Simulation summary

DFT (r2SCAN) gives the potassium aluminum sulfide KAlS2 [R-3m] an average volume per atom of 20 Å³/atom.
DFT (r2SCAN) gives Ra2AuTl [Pmma] an average volume per atom of 40 Å³/atom.
r2SCAN+rVV10 gives the lead arsenide Pb2As [P-3m1] an average volume per atom of 29 Å³/atom.
r2SCAN+D4 gives NbSeBr [C2/m] an average volume per atom of 24 Å³/atom.
r2SCAN+rVV10 predicts that VO(PO4) (oxovanadium(V) phosphate) [C2/m] has an average volume per atom of 12 Å³/atom. In experiments on VO(PO4) (Pnma), the volume is 11.87 Å³/atom (diffraction).
r2SCAN+rVV10 gives RbHg2AsBr2 [Amm2] an average volume per atom of 34 Å³/atom.
r2SCAN+rVV10 predicts that the beryllium aluminum boride BeAlB [F-43m] has an average volume per atom of 10 Å³/atom.
DFT (r2SCAN) gives LiNiAs [Pnma] an average volume per atom of 15 Å³/atom.
DFT-PBEsol gives the Ti-Au-Al compound Ti2Au2Al [I4/mmm] an average volume per atom of 16 Å³/atom.
r2SCAN+rVV10 predicts that the lithium bismuth sulfide LiBiS2 [P4/nmm] has an average volume per atom of 23 Å³/atom.
rev-vdW-DF2 gives the calcium gallium arsenide CaGa2As2 [R-3m] an average volume per atom of 23 Å³/atom.
DFT (r2SCAN) predicts that Ag2Mo3O9(SeO3) [P21/c] has an average volume per atom of 14 Å³/atom.
DFT-PBE predicts that the Ti-Mo compound Ti3Mo [Fm-3m] has an average volume per atom of 17 Å³/atom.
DFT (r2SCAN) gives the Na-Mg-Hg compound NaMgHg2 [Fm-3m] an average volume per atom of 22 Å³/atom.
DFT (r2SCAN) predicts that LiSr2CuH6 [Pm-3m] has an average volume per atom of 11 Å³/atom.
r2SCAN+D4 gives SbOF (antimony(III) oxide fluoride) [P21/c] an average volume per atom of 16 Å³/atom. In the lab, SbOF (Pnma) shows a volume of 16.62 Å³/atom (diffraction).